DFT results

Na2SrGeS4 (space group R3c) was studied in B3LYP, where its calculated band gap equals 3.97 eV. Experimentally, it has a band gap of 3.8 eV (powder, optical absorption edge).
Within HSE06, olivine-type cadmium orthogermanate is found to have a calculated band gap of 2.83 eV. In experiments on it, the band gap is 3.15 eV (indirect).
Within r2SCAN0, CdIn2S4 (space group Fd-3m) is found to have a calculated band gap of 3.35 eV. Experiment gives CdIn2S4 (Fd-3m) a band gap of 2.3 eV (thiospinel, powder, UV-vis/NIR diffuse reflectance).
Pb2MnO4 (space group P-421c) was studied in RPBE, where its calculated band gap equals 1.41 eV.
beta-cadmium tellurite was studied in HSEsol, where its calculated band gap equals 3.82 eV. Experiment gives CdTeO3 (phase not stated) a band gap of 3.9 eV (direct).
Within HSE06, Cs2PdSe8 (space group I41/acd) is found to have a calculated band gap of 2.22 eV.
perovskite rubidium manganese trifluoride (space group Pm-3m) was studied in r2SCANh, where its calculated band gap equals 4.97 eV.
Within r2SCAN0, beryllium telluride (space group F-43m) is found to have a calculated band gap of 3.52 eV. Measurements on it find a band gap of 2.8 eV (zinc blende, 300 K, indirect, optical reflection).
NaGe3P3 (space group Pmc21) was studied in HSE06, where its calculated band gap equals 1.84 eV. When it is measured, the band gap is 2.06 eV (powder, diffuse reflectance).
Within PBE0, 2H-molybdenum diselenide (on the r2SCAN+rVV10 structure) is found to have a calculated band gap of 2.05 eV. In the lab, MoSe2 (P63/mmc) shows a band gap of 1.1 eV (2H, bulk, indirect).
beta-gallium(II) sulfide (space group P63/mmc) was studied in r2SCAN0, where its calculated band gap equals 3.43 eV. As measured, it has a band gap of 2.5 eV.
Within r2SCANh, YMnO3 (space group P63cm) is found to have a calculated band gap of 2.08 eV. In experiments on YMnO3 (P63cm), the optical gap is 1.28 eV (hexagonal, single crystal, 298 K, absorption edge).
Aurivillius-phase strontium bismuth niobate (space group Cmc21) (on the r2SCAN structure) was studied in evGW0, where its calculated band gap equals 4.18 eV. Measurements on it find a band gap of 3.43 eV (powder, UV-visible absorption edge).
Within PBEsol, marcasite-type OsAs2 is found to have a calculated band gap of 0.66 eV. Experimentally, OsAs2 (Pnnm) has a band gap of 0.9 eV (powder, 300 K, optical reflectance).
Within PBEsol, lanthanum oxybromide (space group P4/nmm) is found to have a calculated band gap of 3.56 eV. Measurements on LaOBr (P4/nmm) find a band gap of 5.35 eV (powder, diffuse reflectance).
dimorphite (tetraarsenic trisulfide) (space group Pnma) was studied in r2SCANh, where its calculated band gap equals 2.97 eV.